Calculated properties

## cubic Mg₂OsH₆ [Fm3̄m, No. 225], +1% (111) biaxial strain
PW91 results
mean atomic volume: 8 Å^3/atom

## rhombohedral ScInN₂ [R3̄m, No. 166], at 2 GPa
PBEsol results
mean atomic volume: 12 Å^3/atom

## Cr3AsO7 [R3m]
PBE+U results
mean atomic volume: 13 Å^3/atom

## VMo3Ge4Si4 [Imm2], -1.2% biaxial strain in the (001) plane
PBE results
mean atomic volume: 14 Å^3/atom

## rutile HfO2 [P42/mnm]
PBE results
mean atomic volume: 13 Å^3/atom
measured: HfO2 (P21/c): volume = 11.53 Å³/atom (diffraction)

## Sn2GeSiO8 [I-4]
PBEsol results
mean atomic volume: 10 Å^3/atom

## SnGe5 [P3m1], at 6 GPa
TPSS results
mean atomic volume: 24 Å^3/atom

## zinc-blende gallium monoarsenide
revTPSS results
mean atomic volume: 23 Å^3/atom
measured: volume = 22.59 Å³/atom (diffraction)

## hexagonal YCr₆Ge₆ [P6/mmm, No. 191], +0.5% uniaxial deformation along [0001]
PBEsol results
mean atomic volume: 14 Å^3/atom

## trigonal Cd₂Mg₂S₃Te [P3m1, No. 156]
PBE+D3(BJ) results
mean atomic volume: 26 Å^3/atom

## orthorhombic Mg₇S₆Se [Imm2, No. 44]
PBEsol results
mean atomic volume: 23 Å^3/atom

## tetragonal Ba₃In₂O₆ [I4/mmm, No. 139]
PBEsol results
mean atomic volume: 17 Å^3/atom
measured: volume = 17.29 Å³/atom (diffraction)